First-principles data

- ordered Sr0.75Ca0.25S in P4/mmm: evGW0@r2SCAN calculated energy band gap 4.3 eV
- NiMoF6 in R-3, +2.4% strain along the [0001] axis, no transverse cell relaxation: LDA+U net spin moment 0.0 μ_B/atom
- C4H7I2NTe2 in Cc: DD-r2SCANH+SOC calculated E_g (direct) 2.967 eV
- anti-K2NiF4-type Ca4As2O, (100)-plane biaxial strain: -0.75%: PBEsol volume per atom 22 Å^3/atom
- TiVFeCo in F-43m, (001)-plane biaxial strain: -1.6%: MACE-MPA-0 (machine-learned potential) E_strain 2.618 meV atom⁻¹, mean in-plane stress (negative in compression) -2.050 GPa
- ordered Hf0.5Ti0.5Zr2In2 in P4/m: HISS density of states N(E) averaged over approximately E_F ± 0.2 eV 0.442 states/eV per atom, spin polarization P close to the Fermi level -4.93 %, maximum site-projected spin moment 1.762 μ_B
- ScBiO4 in Cmmm, (010)-plane biaxial strain: +1%: GW (G0W0 from HSE06) calculated E_g (direct) 2.176 eV, median energy of optical transitions 8.473 eV
- Ba4Sn2Sb5 in P2/m: r2SCAN ΔH_f -0.8 eV atom⁻¹
- ordered W0.75Mo0.25S1.75Te0.25 in P3m1: rev-vdW-DF2 calculated E_g (direct) 0.955 eV
- AuAgBr5 in C2/m, (100)-plane biaxial strain: +0.8%: HSE06+D3(BJ) calculated energy band gap 0.0 eV
- UIr3 in Pm-3m: PET-OMat-S (machine-learned potential) bulk modulus B_0 260 GPa
- ZrWSe2Te2 in P-3m1: r2SCAN density of states N(E) averaged over approximately E_F ± 0.2 eV 0.437 states/eV per atom
- Pb3CdTe4 in R-3m: PET-MAD-S 1.6 (machine-learned potential) ΔH_f -0.5 eV atom⁻¹
- Hf3Mn2Pd in P4/mmm, (110)-plane biaxial strain: -2%: SevenNet-0 (machine-learned potential) volume per atom 16 Å^3/atom
- aluminum monoxycarbide in R-3m: PBEsol volume per atom 10 Å^3/atom
- Fe5Ir in Amm2: PBEsol (remark: doubtful) density of states N(E) averaged over approximately E_F ± 0.2 eV 1.095 states/eV per atom, spin polarization P close to the Fermi level 0.42 %, maximum site-projected spin moment 1.225 μ_B
- MgCoGa in P4/nmm: r2SCAN (remark: without LO-TO splitting) highest phonon wavenumber at q = 0 (without LO–TO splitting) 299 1/cm
- Pd2AuSn in Pmmm: PBEsol reflectance R at λ = 589 nm 58.91 %, index of refraction n for 589 nm light 2.796, k (589 nm) 3.579, k (193 nm) 1.897
- C8H6S2 in P21/c: r2SCAN+D3(BJ) calculated E_g (direct) 2.802 eV
- Pt2BiN3 in P21: r2SCAN mass density 11.46 g/cm³, average nearest-neighbour interatomic distance 1.799 Å, lattice constant a 4.932 Å, lattice parameter b 5.865 Å, c 6.423 Å, lattice parameter β (conventional cell) 90.77 degrees
- KSeO2F in P21/m: SOGGA11 (remark: doubtful) conduction-band effective mass 1.20 m₀
- C5FeO5 in C2/c, at p = 4.5 GPa: rev-vdW-DF2 volume per atom 12 Å^3/atom; vs expt.: C5FeO5 (C2/c) at ambient pressure: volume 16.01 Å³/atom (diffraction)
- IrCo2NiGa4 in R-3m: r2SCAN speed of sound (shear waves, polycrystal) 2.684 km s⁻¹, θ_D^el 385.4 K
- AlB4N5 in I-4, -1.5% axial strain in the [001] direction: GFN1-xTB (tight binding) volume per atom 7 Å^3/atom
- Ag3P11 in Cm, -1.5% biaxial strain in the (001) plane: PET-OMat-S (machine-learned potential) E_strain 2.833 meV atom⁻¹, mean in-plane stress (negative in compression) -1.458 GPa
- Sc4PdPt2Ga in R-3m, +0.75% uniaxial strain along [0001]: PBEsol volume per atom 18 Å^3/atom
- scandium dioxide in C2/m, (001)-plane biaxial strain: +1.2%: HSE06 volume per atom 11 Å^3/atom
- Zn8SeTe7 in Pmm2: PBEsol ΔH_f -0.4 eV atom⁻¹
- Pt5Ag in P4/mmm, under biaxial strain of +1.6% in the (100) plane, other dimensions fixed: HLE17 density of states N(E) averaged over approximately E_F ± 0.2 eV 1.459 states/eV per atom
- antimony pentachloride in P21/c, at p = 3 GPa: r2SCAN+D4 (remark: doubtful) conduction-band effective mass 2.30 m₀
- ScBi in Pm-3m: mBEEF density of states N(E) averaged over approximately E_F ± 0.2 eV 1.388 states/eV per atom
- bismuth oxide in P-421c: MACE-MPA-0+D3(BJ) (machine-learned potential) volume per atom 17 Å^3/atom; vs expt.: volume 16.91 Å³/atom (diffraction)